{"compound": "half-Heusler HfPdSn", "method": "HSE12s", "remark": "without LO-TO splitting", "highest Γ-point phonon frequency [cm-1]": 193}
{"compound": "CaNbSbO6", "space_group": "Cm, no. 8", "method": "MACE-MPA-0+D3(BJ) (machine-learned potential)", "remark": "without LO-TO splitting", "highest Γ-point phonon frequency [cm-1]": 830}
{"compound": "double perovskite Ba2ScSbO6", "system": "biaxially strained by +2.25% in the (001) plane", "method": "N12", "remark": "without LO-TO splitting", "highest Γ-point phonon frequency [cm-1]": 734}
{"compound": "Ir-Ni-Cu-Al compound IrNiCuAl3", "space_group": "P4mm, no. 99", "method": "hybrid DFT (HSE06)", "remark": "without LO-TO splitting", "highest Γ-point phonon frequency [cm-1]": 414}
{"compound": "Mg-La-Sc-In compound MgLaScIn", "space_group": "F-43m, no. 216", "method": "PET-OMAD-S (machine-learned potential)", "remark": "without LO-TO splitting", "highest Γ-point phonon frequency [cm-1]": 209}
{"compound": "Mg-Zr-Rh compound MgZr2Rh", "space_group": "P4mm, no. 99", "system": "ε_[110] = +1%, uniaxial", "method": "hybrid DFT (HSE06)", "remark": "without LO-TO splitting", "highest Γ-point phonon frequency [cm-1]": 285}
{"compound": "ordered Ga0.625Al0.375N", "space_group": "P3m1, no. 156", "method": "DFT (PBEsol)", "remark": "without LO-TO splitting", "highest Γ-point phonon frequency [cm-1]": 820}
{"compound": "MgRh2In", "space_group": "Fm-3m", "method": "DFT (r2SCAN)", "remark": "without LO-TO splitting", "highest Γ-point phonon frequency [cm-1]": 283}
{"compound": "InGa2BSb4", "space_group": "Pm, no. 6", "system": "(001) in-plane biaxial strain of +3%, no out-of-plane cell relaxation", "method": "DFT (PBEsol)", "remark": "without LO-TO splitting", "highest Γ-point phonon frequency [cm-1]": 464}
{"compound": "Si5C", "space_group": "P3m1, no. 156", "system": "pressurized to 4 GPa", "method": "MACE-MPA-0 (machine-learned potential)", "remark": "without LO-TO splitting", "highest Γ-point phonon frequency [cm-1]": 665}
{"compound": "Pt-Ni-Cu-Ru compound Pt2Ni2CuRu3", "space_group": "Fmmm, no. 69", "system": "biaxially strained by -1% in the (001) plane", "method": "DFT (r2SCAN)", "remark": "without LO-TO splitting", "highest Γ-point phonon frequency [cm-1]": 269}
{"compound": "RbAu2PS4", "space_group": "I222, no. 23", "system": "constrained to the RbAu2PSe4 lattice", "method": "MACE-MPA-0 (machine-learned potential)", "remark": "without LO-TO splitting", "highest Γ-point phonon frequency [cm-1]": 445}
{"compound": "rock-salt CaO", "space_group": "Fm-3m", "system": "+0.8% biaxial strain in the (111) plane", "measured": "unstrained CaO (Fm-3m): highest zone-centre phonon 311 cm⁻¹", "method": "DFT (PBEsol)", "remark": "without LO-TO splitting", "highest Γ-point phonon frequency [cm-1]": 265}
{"compound": "AlN (aluminum nitride)", "space_group": "F-43m, no. 216", "measured": "AlN (F-43m): highest zone-centre phonon 646 cm⁻¹ (film, infrared spectroscopic ellipsometry)", "method": "BEEF-vdW", "remark": "without LO-TO splitting", "highest Γ-point phonon frequency [cm-1]": 639}
{"compound": "In4Al3P6Sb", "space_group": "Cm, no. 8", "system": "+4.5% shear, axes [001] and [010]", "method": "DFT (r2SCAN)", "remark": "without LO-TO splitting", "highest Γ-point phonon frequency [cm-1]": 430}
{"compound": "BaRu2Sn", "space_group": "R-3m", "method": "DFT (PBEsol)", "remark": "without LO-TO splitting", "highest Γ-point phonon frequency [cm-1]": 242}
{"compound": "CsLiSe (cesium lithium selenide)", "space_group": "P4/nmm, no. 129", "method": "PET-OMAD-S (machine-learned potential)", "remark": "without LO-TO splitting", "highest Γ-point phonon frequency [cm-1]": 338}
{"compound": "Na2MnSnSTe3", "space_group": "Cm, no. 8", "method": "DFT (r2SCAN)", "remark": "without LO-TO splitting", "highest Γ-point phonon frequency [cm-1]": 298}
{"compound": "Nb-Sn-Pb compound Nb10SnPb", "space_group": "C2/m, no. 12", "system": "uniaxial [100] strain of -2.25%, laterally clamped", "method": "DFT (PBEsol)", "remark": "without LO-TO splitting", "highest Γ-point phonon frequency [cm-1]": 261}
{"compound": "Mo-Al compound MoAl", "space_group": "Fd-3m, no. 227", "method": "hybrid DFT (HSE06)", "remark": "without LO-TO splitting", "highest Γ-point phonon frequency [cm-1]": 365}
{"compound": "Mg-Pd-Al compound Mg2Pd2Al", "space_group": "Immm, no. 71", "method": "DFT (PBEsol)", "remark": "without LO-TO splitting", "highest Γ-point phonon frequency [cm-1]": 375}
{"compound": "RaSrBr4 (radium strontium bromide)", "space_group": "R-3m, no. 166", "method": "DFT (PBEsol)", "remark": "without LO-TO splitting", "highest Γ-point phonon frequency [cm-1]": 117}
{"compound": "Co2C (cobalt carbide)", "space_group": "Pnnm, no. 58", "system": "biaxially strained by -1.5% in the (001) plane", "method": "DFT (r2SCAN)", "remark": "without LO-TO splitting", "highest Γ-point phonon frequency [cm-1]": 718}
{"compound": "Sc2ZnSnO6 (scandium zinc tin oxide)", "space_group": "R3, no. 146", "system": "uniaxial [0001] strain of +2%, laterally clamped", "method": "DFT (PBEsol)", "remark": "without LO-TO splitting", "highest Γ-point phonon frequency [cm-1]": 620}
{"compound": "rutile PbO2", "system": "ε_[100] = +0.75%, uniaxial", "measured": "unstrained PbO2 (P42/mnm): highest zone-centre phonon 653 cm⁻¹ (Raman)", "method": "DFT-LDA", "remark": "doubtful: the cells may differ in a second way, such as a distortion that only some of them made, so their differences needn't come from the stated change; without LO-TO splitting", "highest Γ-point phonon frequency [cm-1]": 660}
{"compound": "L12 Pt3Ni", "space_group": "Pm-3m, no. 221", "system": "+6.75% shear, axes [110] and [001]", "method": "DFT (PBEsol)", "remark": "without LO-TO splitting", "highest Γ-point phonon frequency [cm-1]": 226}
{"compound": "Nb-Mo compound NbMo6", "space_group": "R-3m, no. 166", "method": "DFT (PBEsol)", "remark": "without LO-TO splitting", "highest Γ-point phonon frequency [cm-1]": 245}
{"compound": "Y2AgO2", "space_group": "I4/mmm", "method": "hybrid DFT (HSE06)", "remark": "without LO-TO splitting", "highest Γ-point phonon frequency [cm-1]": 523}
{"compound": "ZrS2", "space_group": "R-3m", "measured": "ZrS2 (1T trigonal, P-3m1): highest zone-centre phonon 334 cm⁻¹ (300 K, micro-Raman spectroscopy)", "method": "optB88-vdW", "remark": "without LO-TO splitting", "highest Γ-point phonon frequency [cm-1]": 321}
{"compound": "BeCdHg2Te4", "space_group": "P-42m", "method": "PET-OMAD-S+D3(BJ) (machine-learned potential)", "remark": "without LO-TO splitting", "highest Γ-point phonon frequency [cm-1]": 437}
{"compound": "Ba2ScAgO4 (barium scandium silver oxide)", "space_group": "P4/mmm, no. 123", "method": "hybrid DFT (HSE06)", "remark": "without LO-TO splitting", "highest Γ-point phonon frequency [cm-1]": 605}
{"compound": "ordered In0.5Ga0.5S0.25Te0.75", "space_group": "P3m1, no. 156", "system": "biaxially strained by -1.5% in the (0001) plane", "method": "r²SCAN+D3(BJ)", "remark": "without LO-TO splitting", "highest Γ-point phonon frequency [cm-1]": 292}